{"compound": "orthorhombic Si2 Ta1 Zr3(110) surface", "space_group": "Fmm2", "method": "r2SCAN", "surface energy σ [J/m^2]": 2.32}
{"compound": "α-CsReO4", "space_group": "I41/amd", "method": "DD-r2SCANH with spin-orbit coupling", "energy by which the lowest direct gap exceeds the band gap with the DD-r2SCANH functional [eV]": 0.00}
{"compound": "tetragonal Ga3 Ir1", "space_group": "P42/mnm", "method": "r2SCANh", "E_form [eV atom⁻¹]": -0.44, "lab value": "formation enthalpy -165 kJ/mol (298 K, direct synthesis calorimetry)"}
{"compound": "orthorhombic Cu16 Ra1 Se32 Si8 Sr7(011) surface", "space_group": "I222", "method": "r2SCAN", "surface energy σ [J/m^2]": 0.40}
{"compound": "Bi2AsTe", "space_group": "R-3m", "system": "(01-15) surface", "method": "r2SCAN+rVV10", "surface energy σ [J/m^2]": 0.36}
{"compound": "monoclinic Ga4 Mn3(201) surface", "space_group": "C2/m", "method": "r2SCAN", "surface energy σ [J/m^2]": 1.21}
{"compound": "La3PbSn6", "space_group": "Cmmm", "method": "r2SCAN", "shear modulus μ [GPa]": 30, "E [GPa]": 76}
{"compound": "hexagonal As1 Te3 V3(10-10) surface", "space_group": "P63/m", "method": "r2SCAN", "surface energy σ [J/m^2]": 0.61}